Simulation summary

ZnGeCl6, neutral Ge-on-Zn antisite in a sheet, 32-atom cell | WC | VBM depth below vacuum: 6.49 eV
Na3Cl2Br (I4/mmm, #139), (110) facet, 5.7-Å-thick slab | r2SCAN+D3(BJ) | VBM depth below vacuum: 7.00 eV
molysite (ferric chloride) (R-3, #148), sheet, 3L | rVV10 (remark: not the ground state) | VBM depth below vacuum: 7.26 eV
diamond (carbon), (111) facet, H-capped slab of thickness 4.1 Å | DFT (r2SCAN) | VBM depth below vacuum: 4.14 eV
Sb2Te3 (R-3m), sheet, 1 layer | PBE+D3 | VBM depth below vacuum: 4.04 eV
indium monosulfide (P6_3/mmc, #194), sheet, 1 monolayer | HSE06@PBE | VBM depth below vacuum: 6.92 eV
wurtzite ZnTe (P63mc), (11-20) surface, 6.5 Å film | DFT (LDA) | VBM depth below vacuum: 5.71 eV; vs experiment: ZnTe (phase not stated): ionisation energy 5.76 eV (photothreshold)
HfSiC2 (P6_3mc, #186), (11-20) facet, 8.3-Å-thick slab | DFT-PBEsol | VBM depth below vacuum: 3.88 eV
GeSi7 (Cmm2, #35), (010) facet, H-capped slab of thickness 4.7 Å | DFT-PBEsol | VBM depth below vacuum: 5.07 eV
wurtzite aluminum nitride (P6_3mc, #186), (10-10) facet, 10.8-Å-thick slab | r2SCAN+D3(BJ) | VBM depth below vacuum: 5.87 eV; vs experiment: AlN (P63mc): ionisation energy 9.5 eV (air-exposed epitaxial film, unchanged after sputter and anneal, synchrotron ARUPS)
YInB2N4 (Cm), (010) surface, 7.2 Å film | DFT-PBEsol | VBM depth below vacuum: 4.21 eV
TiBrCl (P4/nmm, #129), (100) facet, 11.0-Å-thick slab | vdW-DF-C09 | VBM depth below vacuum: 4.05 eV
AgInGe2O6 (R-3, #148), (11-20) facet, 7.8-Å-thick slab | HSE06@PBE | VBM depth below vacuum: 7.68 eV
KMgBi, (100) film, roughly 7 angstroms thick, using the ordered phase's crystallographic axes | hybrid DFT (HSE06) | VBM depth below vacuum: 3.90 eV
indium disilicate (C2/m, #12), (110) facet, 10.5-Å-thick slab | HSE06@PBE | VBM depth below vacuum: 8.65 eV
tin dioxide, sheet | PBEsol+D3(BJ) | VBM depth below vacuum: 8.32 eV
diamond cubic silicon, (111) facet, H-capped slab of thickness 6.3 Å | DFT (r2SCAN) | VBM depth below vacuum: 5.05 eV
Na2LiF3 (P-3m1), (10-10) surface, 8.2 Å film | DFT-PBE | VBM depth below vacuum: 6.82 eV
BaHfO2 (R3m, #160), (11-20) facet, 5.5-Å-thick slab | DFT (LDA) | VBM depth below vacuum: 1.86 eV
AgAuTe (Cmcm, #63), (100) facet, 6.6-Å-thick slab | DFT-PBEsol | VBM depth below vacuum: 4.95 eV
HZO (C2/m, #12), sheet, 2L | rev-vdW-DF2 | VBM depth below vacuum: 8.12 eV
gamma-TeO2 (P212121), (010) surface, 10.2 Å film | DFT-PBEsol | VBM depth below vacuum: 5.84 eV
As2Te3 (C2/m), sheet, 3 layers | PBE0@PBE | VBM depth below vacuum: 5.29 eV
Sn2CSi (P3m1, #156), (11-20) facet, 3.9-Å-thick slab | DFT-PBE | VBM depth below vacuum: 4.53 eV
rock-salt sodium bromide, (001) facet, 8.9-Å-thick slab | DFT (r2SCAN) | VBM depth below vacuum: 6.67 eV
beta-gallium(III) selenide, (010) facet, 5.8-Å-thick slab | DFT-PBE | VBM depth below vacuum: 5.49 eV
Mg2CdHgTe4 (Cm, #8), (010) facet, 4.7-Å-thick slab | DFT-PBE | VBM depth below vacuum: 5.59 eV
In2GaAs2Sb (Imm2, #44), (010) facet, 13.1-Å-thick slab | hybrid DFT (HSE06) | VBM depth below vacuum: 4.94 eV
titanium dioxide(B), (110) facet, 7.2-Å-thick slab | DFT (r2SCAN) | VBM depth below vacuum: 7.64 eV; vs experiment: TiO2 (P42/mnm): ionisation energy 8.2 eV ((110) face)
indium(III) bromide (C2/m, #12), sheet, 1 monolayer | PBE+D3(BJ) | VBM depth below vacuum: 7.26 eV
KO4I (I4_1/a, #88), (001) facet, 9.7-Å-thick slab | PBE0@PBE | VBM depth below vacuum: 9.54 eV
Sc2InN3 (Immm, #71), (001) facet, 19.2-Å-thick slab | DFT-PBEsol | VBM depth below vacuum: 3.74 eV